Calculated properties

BaCd2AgGe (space group I4mm) was studied in MS2, where its calculated band gap equals 0.00 eV.
When unstrained Cu2Sn0.5Si0.5S3 (alloy, Cc) is measured, the band gap is 1.4 eV. Within GW (G₀W₀@PBEsol), monoclinic Cu4SnSiS6 (space group Cm) ((001) in-plane biaxial strain of -2.4%) is found to have a calculated band gap of 0.91 eV.